Calculated properties

We ran PBEsol on tetragonal YRu<sub>2</sub>Ge<sub>2</sub> (I4/mmm, #139) (with the lattice vectors of CaRu<sub>2</sub>Ge<sub>2</sub>) and found that its calculated band gap is 0.00 eV. When Ge2BiSbSe5 (Cm) is calculated with evGW@r2SCAN, the calculated band gap is 0.29 eV. We ran r2SCAN+D4 on tetragonal RbMgTlF<sub>4</sub> (I4mm, #107) (-2.4% biaxial strain parallel to (001)) and found that its calculated band gap is 4.48 eV. When TiZrCN (R3m) (on the lattice of HfZrCN) is calculated with PBEsol, the calculated band gap is 0.00 eV. When cubic LaAl (Pm-3m, #221) (with the lattice vectors of YAl) is calculated with GW (G0W0@PBEsol), the calculated band gap is 0.00 eV. When unstrained LaAl (Cmcm) is measured, the band gap is 0 eV (a metal, no gap). We ran SCAN+rVV10 on tetragonal ordered RuRh<sub>2</sub>In<sub>2.5</sub>Ga<sub>0.5</sub> (I4mm, #107) and found that its calculated band gap is 0.00 eV. When monoclinic AgNCO (P2<sub>1</sub>/m, #11) (-4.5% [100] uniaxial strain, lateral dimensions fixed) is calculated with HSE06+D3, the calculated band gap is 4.45 eV. We ran HSE06 on KLiCdS2 (I-4m2) (on the lattice of KLiZnS2) and found that its calculated band gap is 3.36 eV. We ran r2SCAN+rVV10 on tetragonal Hf<sub>4</sub>RhIn (P4/mmm, #123) (+2.4% biaxial strain parallel to (001)) and found that its calculated band gap is 0.00 eV. We ran HSE06 on trigonal YScGaN<sub>3</sub> (P3m1, #156) (+1.5% [1-100] uniaxial strain, lateral dimensions fixed) and found that its calculated band gap is 1.81 eV. When trigonal Y<sub>3</sub>SbTe<sub>2</sub> (P-3m1, #164) (with the lattice vectors of In<sub>3</sub>SbTe<sub>2</sub>) is calculated with HSE06, the calculated band gap is 0.00 eV. When tetragonal BaGe<sub>2</sub> (I4<sub>1</sub>/amd, #141) (with the lattice vectors of BaSi<sub>2</sub>) is calculated with PBEsol, the calculated band gap is 0.00 eV. As measured, unstrained BaGe2 (orthorhombic, Pnma) has a band gap of 1.0 eV.